DFT results

formula  space group  system  theory  remark  result  experiment
WTe<sub>2</sub> (tungsten telluride)  -  2D sheet, bilayer, one layer rotated by 180°, Te at the hollow site  SCAN  -  IP 4.79 eV  -
GaAlSc<sub>2</sub>N<sub>4</sub>  P2/m  (2,2) superlattice  DFT (PBEsol)  -  calculated band gap E<sub>g</sub> 0.88 eV  -
InS (indium(II) sulfide)  -  2D sheet, bilayer, parallel stacking, S over In  revPBE+D3(BJ)  -  IP 6.01 eV  -
CoO<sub>2</sub> (cobalt(IV) oxide)  -  2D sheet, bilayer, parallel stacking, O over Co  DFT (LDA)  -  density of electronic states g(E) within roughly 0.2 eV on either side of the Fermi level 0.848 states/eV per atom; spin polarisation near the Fermi level -53.04 %; largest on-site spin moment 0.651 μB  -
ZrSeTe  -  2D sheet, bilayer, parallel stacking, Se over Se  LDA+SOC  doubtful  workfunction 5.15 eV  -
SnGe<sub>3</sub>  Pmn2<sub>1</sub>  -  GFN1-xTB (tight binding)  -  volume per atom 26.0 Å³ per atom  -
Pb<sub>4</sub>C<sub>2</sub>SnGe  P3m1  (2,2) superlattice  DFT (PBE)  -  volume per atom 25.7 Å³ per atom  -
CdMgAsI  R3m  -  DFT (PBEsol)  -  density 4.359 g/cc; avg. NN distance r<sub>NN</sub> 2.631 Å; cell length a 4.461 Å; c-axis lattice parameter 22.45 Å; average distance between each Mg atom and its closest neighbour 2.506 Å  -
ScSbTe<sub>3</sub>  -  2D sheet, two monolayers stacked with a 180° twist, tellurium above antimony  r2SCAN+D3(BJ)  doubtful  IP 3.49 eV  -
Ga<sub>3</sub>Al<sub>3</sub>P<sub>2</sub>As<sub>4</sub>  Pmn2<sub>1</sub>  (2,2) superlattice  DFT (PBE)  -  density 3.979 g/cc; avg. NN distance r<sub>NN</sub> 2.438 Å; cell length a 4.010 Å; b lattice parameter 8.009 Å; c-axis lattice parameter 16.94 Å; average nearest-neighbor distance around Al (CN = 4) 2.448 Å  -
hexagonal close-packed nickel  -  -  DFT (PBEsol)  doubtful  magnetic moment per atom 0.63 Bohr magnetons per atom  Ni (Fm-3m): saturation moment per atom = 0.6 μB (bulk value)
WNbSSe<sub>3</sub>  Pmm2  -  GFN1-xTB (tight binding)  -  density of electronic states g(E) within roughly 0.4 eV on either side of the Fermi level 0.556 states/eV per atom  -
Ni<sub>4</sub>GaGeAl<sub>2</sub>  P4/mmm  (1,1) superlattice  DFT (LDA)  doubtful: it includes the strain energy of another functional's geometry  E<sub>form</sub> -0.48 eV per atom  -
NbSTe  R3m  -  rev-vdW-DF2  -  E<sub>form</sub> -0.83 eV per atom  -
HfSe<sub>2</sub> (hafnium(IV) selenide)  -  2D sheet  PBE+D3(BJ)  -  cell length a 3.638 Å; avg. NN distance r<sub>NN</sub> 2.693 Å; thickness between the outermost atoms 3.373 Å  -
PbSb2Te4  -  sheet, two layers, parallel, Te over Te  HSEsol  -  calculated band gap E<sub>g</sub> 0.92 eV  -
Ga<sub>2</sub>Al<sub>2</sub>P<sub>3</sub>As  Pm  (2,2) superlattice  mBJ  -  electron effective mass m* 0.37 m_0  -
MoTe<sub>2</sub> (molybdenum(IV) telluride)  -  2D sheet, two monolayers stacked with a 180° twist, tellurium above molybdenum  DFT (LDA)  -  IP 5.01 eV  -
CoNi3Al8  C2/m  -  DFT (PBE)  -  density of electronic states g(E) within roughly 0.4 eV on either side of the Fermi level 0.483 states/eV per atom  -
CoBr2  -  sheet, two layers, parallel, Br over Br  rev-vdW-DF2  -  magnetic moment per atom 1.00 Bohr magnetons per atom  -
Cu<sub>3</sub>PtNiCo  P3m1  (2,2) superlattice  WC  -  magnetic moment per atom 0.17 Bohr magnetons per atom  -
NbVCN  Pm  -  MACE-MPA-0 (machine-learned potential)  -  Debye temperature derived from elastic moduli 609.9 K  -
Sn<sub>2</sub>MgBr<sub>6</sub>  P-31m  -  DFT (LDA)  -  E<sub>form</sub> -1.22 eV per atom  -
Y2ScInN4  R-3m  2 + 2 superlattice  DFT (LDA)  -  E<sub>form</sub> -1.61 eV per atom  -
PtSe<sub>2</sub> (platinum(IV) selenide)  -  2D sheet, bilayer, parallel stacking, Se over Pt  PBE+D3(BJ)  -  electron affinity 4.48 eV  -
GaInTe<sub>2</sub>  -  2D sheet  MS2  doubtful  electron affinity 3.94 eV  -
IrNiY  Pma2  (2,2) superlattice  PET-OMat-S (machine-learned potential)  -  E<sub>form</sub> -0.66 eV per atom  -
Na2TaNbO6  R3  -  SevenNet-l3i5 (machine-learned potential)  -  volume per atom 12.4 Å³ per atom  -
CdZnSSe  R3m  -  AM05  -  calculated band gap E<sub>g</sub> 1.27 eV  Cd0.5Zn0.5S0.5Se0.5 (wurtzite, P63mc): band gap = 2.43 eV (film, 300 K, optical transmission)
Sn<sub>2</sub>CuPd  Pmma  -  DFT (PBE)  -  volume per atom 20.1 Å³ per atom  -
FeSeS  P2/m  (1,1) superlattice  PET-OMat-S+D3(BJ) (machine-learned potential)  -  volume per atom 14.7 Å³ per atom  -
MoWS<sub>4</sub>  P-6m2  -  GFN1-xTB (tight binding)  doubtful: it relaxed to a cell whose proportions differ from the given one's by over 8%  volume per atom 17.3 Å³ per atom  -